| formula | space group | case | method | result | expt. |
|---|---|---|---|---|---|
| Al1 Ga2 Sb3 | No. 6 | +2% uniaxial strain along [001] | r²SCAN | lattice parameter a 7.501 Å; b-axis lattice constant 4.339 Å; unit-cell edge length c 10.86 Å; density 4.995 g/cm^3; average nearest-neighbor distance 2.667 Å; smallest first-neighbour distance of antimony 2.664 Å | - |
| Nb3 O8 W1 | No. 10 | at 20 GPa | GGA-PBE | lattice parameter a 4.700 Å; b-axis lattice constant 2.767 Å; unit-cell edge length c 9.941 Å; density 7.586 g/cm^3; average nearest-neighbor distance 1.961 Å; smallest first-neighbour distance of oxygen 1.936 Å | - |
| rutile germanium dioxide | - | -2% biaxial strain in the (001) plane | GGA-PBEsol | lattice parameter a 4.346 Å; unit-cell edge length c 2.933 Å; density 6.271 g/cm^3; average nearest-neighbor distance 1.877 Å; smallest first-neighbour distance of oxygen 1.877 Å; longest O–X distance (X = first-shell neighbor) 1.893 Å | unstrained GeO2 (P42/mnm): a = 4.396 Å (298 K, X-ray powder diffraction); unstrained GeO2 (α, tetragonal, P42/mnm): density = 6.239 g/cm³ (293 K) |
| BiVO4 (bismuth vanadate) | No. 65 | - | GGA-PBE | lattice parameter a 7.041 Å; b-axis lattice constant 7.133 Å; unit-cell edge length c 3.139 Å; density 6.825 g/cm^3; average nearest-neighbor distance 1.961 Å | BiVO4 (pucherite, Pbcn): density = 6.69 g/cm³ |
| TlSe-type In0.5Ga0.5Se | No. 140 | -0.75% biaxial strain in the (110) plane | r²SCAN | lattice parameter a 8.114 Å; unit-cell edge length c 6.284 Å; density 5.499 g/cm^3; average nearest-neighbor distance 2.608 Å; smallest first-neighbour distance of gallium 2.429 Å; longest Ga–X distance (X = first-shell neighbor) 2.431 Å | unstrained In0.5Ga0.5Se (I4/mcm): a = 8.051, c = 6.317 Å (X-ray diffraction) |
| ordered Ge0.25Si0.75 | No. 42 | -1.5% uniaxial strain along [001] | GGA-PBEsol | lattice parameter a 3.893 Å; b-axis lattice constant 9.523 Å; unit-cell edge length c 9.423 Å; density 2.983 g/cm^3; average nearest-neighbor distance 2.362 Å; smallest first-neighbour distance of germanium 2.381 Å | - |
| Hf1 N1 Ta1 | No. 6 | Pm order with 50% unlike pairs | r²SCAN | lattice parameter a 5.558 Å; b-axis lattice constant 3.075 Å; unit-cell edge length c 9.929 Å; density 14.62 g/cm^3; average nearest-neighbor distance 2.182 Å; angle between the a and c axes of the conventional cell 90.23 ° | - |
| monoclinic zinc tungstate | - | -1% biaxial strain in the (100) plane | GGA-PBE | lattice parameter a 4.783 Å; b-axis lattice constant 5.760 Å; unit-cell edge length c 4.929 Å; density 7.660 g/cm^3; average nearest-neighbor distance 1.890 Å; smallest first-neighbour distance of tungsten 1.812 Å | ZnWO4 (wolframite, P2/c): a = 4.68, b = 5.712, c = 4.933 Å (powder x-ray diffraction, on the paper's own axes); unstrained ZnWO4 (P2/c): density = 7.8 g/cm³ (experimental density) |
| Li2VCrO4 | C2/c | - | PBE+U | lattice parameter a 10.29 Å; b-axis lattice constant 5.992 Å; unit-cell edge length c 5.150 Å; angle between the a and c axes of the conventional cell 109.2 ° | - |
| Fe2 In1 O4 | No. 166 | - | GGA-PBEsol | lattice parameter a 3.368 Å; unit-cell edge length c 25.29 Å; density 5.826 g/cm^3; average nearest-neighbor distance 1.998 Å; smallest first-neighbour distance of iron 1.953 Å; longest Fe–X distance (X = first-shell neighbor) 2.187 Å | a = 3.339 Å ((1,1)-type) |
| As4 Ca1 Ni4 Rb1 | No. 123 | - | GGA-PBE | lattice parameter a 4.031 Å; unit-cell edge length c 11.85 Å | - |
| Pt1 S4 Sn1 | No. 12 | +1% biaxial strain in the (100) plane | PBE+D3(BJ) | lattice parameter a 12.38 Å; b-axis lattice constant 3.651 Å; unit-cell edge length c 6.319 Å; density 5.952 g/cm^3; average nearest-neighbor distance 2.432 Å; smallest first-neighbour distance of sulfur 2.395 Å | - |
| Hf1 O6 Zr2 | No. 139 | at 1.5 GPa | r²SCAN | lattice parameter a 3.580 Å; unit-cell edge length c 15.19 Å; density 7.796 g/cm^3; average nearest-neighbor distance 2.189 Å; smallest first-neighbour distance of zirconium 2.196 Å; longest Zr–X distance (X = first-shell neighbor) 2.198 Å | - |
| WC-type NbN | P-6m2 | - | GGA-PBEsol | lattice parameter a 2.934 Å; unit-cell edge length c 2.855 Å; density 8.342 g/cm^3; average nearest-neighbor distance 2.215 Å; smallest first-neighbour distance of niobium 2.215 Å; longest Nb–X distance (X = first-shell neighbor) 2.215 Å | a = 2.95, c = 2.772 Å (WC type, N-deficient, NbN0.80-NbN0.90); NbN (phase not stated): density = 8.4 g/cm³ (298 K) |
| NaY2Zn8In | Pmm2 | +0.8% uniaxial strain along [001] | GGA-PBE | lattice parameter a 4.480 Å; b-axis lattice constant 6.666 Å; unit-cell edge length c 7.834 Å; density 5.952 g/cm^3; average nearest-neighbor distance 2.745 Å; smallest first-neighbour distance of zinc 2.581 Å | - |
| ordered Al0.25In0.25Ga0.5Sb | No. 6 | +1.6% biaxial strain in the (001) plane | GGA-PBE | lattice parameter a 6.415 Å; b-axis lattice constant 4.541 Å | - |
| C5 Nb1 Ta2 Ti2 | No. 160 | +1% biaxial strain in the (10-10) plane | GGA-PBE | lattice parameter a 3.129 Å; unit-cell edge length c 38.65 Å; density 9.212 g/cm^3; average nearest-neighbor distance 2.208 Å; smallest first-neighbour distance of titanium 2.182 Å; longest Ti–X distance (X = first-shell neighbor) 2.229 Å | - |
| ordered Cs0.5Rb0.5Os2O6 | No. 119 | - | GGA-PBEsol | lattice parameter a 7.151 Å; unit-cell edge length c 10.11 Å; density 7.525 g/cm^3; average nearest-neighbor distance 2.028 Å; smallest first-neighbour distance of oxygen 1.881 Å; longest O–X distance (X = first-shell neighbor) 1.926 Å | - |
| Bi1 Sb3 Te6 | No. 160 | -1.2% uniaxial strain along [1-100] | PBE+D3(BJ) | lattice parameter a 4.267 Å; unit-cell edge length c 60.15 Å; density 6.985 g/cm^3; average nearest-neighbor distance 3.040 Å; smallest first-neighbour distance of bismuth 3.052 Å; longest Bi–X distance (X = first-shell neighbor) 3.229 Å | - |
| CuScO2 (copper scandium oxide) | No. 187 | at 2.5 GPa | GGA-PBEsol | lattice parameter a 3.598 Å; unit-cell edge length c 4.226 Å; density 4.925 g/cm^3; average nearest-neighbor distance 2.077 Å; smallest first-neighbour distance of scandium 2.077 Å; longest Sc–X distance (X = first-shell neighbor) 2.113 Å | - |
| ordered In0.5Ga0.25Al0.25N | No. 156 | - | GGA-PBEsol | lattice parameter a 3.332 Å; unit-cell edge length c 21.89 Å; density 6.034 g/cm^3; average nearest-neighbor distance 1.981 Å; smallest first-neighbour distance of gallium 1.922 Å; longest Ga–X distance (X = first-shell neighbor) 2.016 Å | - |
| B2 MgAg | Pm-3m | at 2 GPa | GGA-PBEsol | lattice parameter a 3.253 Å; density 6.378 g/cm^3; average nearest-neighbor distance 2.817 Å; smallest first-neighbour distance of magnesium 2.817 Å; longest Mg–X distance (X = first-shell neighbor) 2.817 Å; (V − V0)/V0 -2.500 % | MgAg (beta', Pm-3m) at ambient pressure: density = 6.013 g/cm³ (single crystal, 350 K); MgAg (B2, Pm-3m) at ambient pressure: a = 3.32 Å |
| Al3 Sc2 Ta2 | No. 191 | - | GGA-PBEsol | lattice parameter a 5.230 Å; unit-cell edge length c 5.265 Å; density 7.094 g/cm^3; average nearest-neighbor distance 2.703 Å; smallest first-neighbour distance of tantalum 2.517 Å; longest Ta–X distance (X = first-shell neighbor) 3.271 Å | - |
| Sn | P63/mmc | +0.8% biaxial strain in the (11-20) plane | GGA-PBEsol | lattice parameter a 4.641 Å; unit-cell edge length c 15.22 Å; density 5.591 g/cm^3; average nearest-neighbor distance 2.835 Å; smallest first-neighbour distance of tin 2.835 Å; longest Sn–X distance (X = first-shell neighbor) 2.860 Å | unstrained Sn (β (white), I41/amd): density = 7.31 g/cm³ (293 K) |
| Li3 O6 Tl1 V2 | No. 7 | - | PBE+U | lattice parameter a 5.663 Å; b-axis lattice constant 10.07 Å; unit-cell edge length c 5.404 Å; angle between the a and c axes of the conventional cell 96.80 ° | - |
| Ag1 H8 Li3 N4 | No. 82 | - | GGA-PBEsol | lattice parameter a 4.875 Å; unit-cell edge length c 11.10 Å; density 2.427 g/cm^3; average nearest-neighbor distance 1.309 Å; smallest first-neighbour distance of silver 2.393 Å; longest Ag–X distance (X = first-shell neighbor) 2.727 Å | - |
| WMo3Se2Te6 | Cm | -0.5% uniaxial strain along [010] | rev-vdW-DF2 | lattice parameter a 28.44 Å; b-axis lattice constant 3.460 Å; unit-cell edge length c 6.021 Å; density 7.977 g/cm^3; average nearest-neighbor distance 2.639 Å; smallest first-neighbour distance of tungsten 2.544 Å | - |
| Hf2 S3 Se3 Ti1 | No. 8 | +1.5% biaxial strain in the (001) plane | r²SCAN+D3(BJ) | lattice parameter a 19.09 Å; b-axis lattice constant 3.675 Å; unit-cell edge length c 5.948 Å; density 5.873 g/cm^3; average nearest-neighbor distance 2.534 Å; smallest first-neighbour distance of hafnium 2.536 Å | - |
| Al1 Ga2 N3 | No. 146 | - | GGA-PBE | lattice parameter a 5.520 Å; unit-cell edge length c 15.53 Å; density 5.067 g/cm^3; average nearest-neighbor distance 1.930 Å | - |
| Ga3 In1 N3 Sb1 | No. 156 | -2% biaxial strain in the (0001) plane | rev-vdW-DF2 | lattice parameter a 3.139 Å; unit-cell edge length c 14.48 Å; density 6.555 g/cm^3; average nearest-neighbor distance 2.069 Å; smallest first-neighbour distance of indium 2.237 Å; longest In–X distance (X = first-shell neighbor) 2.237 Å | - |
| ordered Hf0.25Ti0.75N | No. 12 | +2.4% biaxial strain in the (100) plane | GGA-PBEsol | lattice parameter a 9.887 Å; b-axis lattice constant 3.112 Å; unit-cell edge length c 10.76 Å; density 7.710 g/cm^3; average nearest-neighbor distance 2.116 Å; smallest first-neighbour distance of hafnium 2.174 Å | - |
| Co3 Ru1 Si8 | No. 166 | - | GGA-PBE | lattice parameter a 3.788 Å; unit-cell edge length c 38.79 Å; density 5.193 g/cm^3; average nearest-neighbor distance 2.313 Å; smallest first-neighbour distance of silicon 2.262 Å; longest Si–X distance (X = first-shell neighbor) 2.712 Å | - |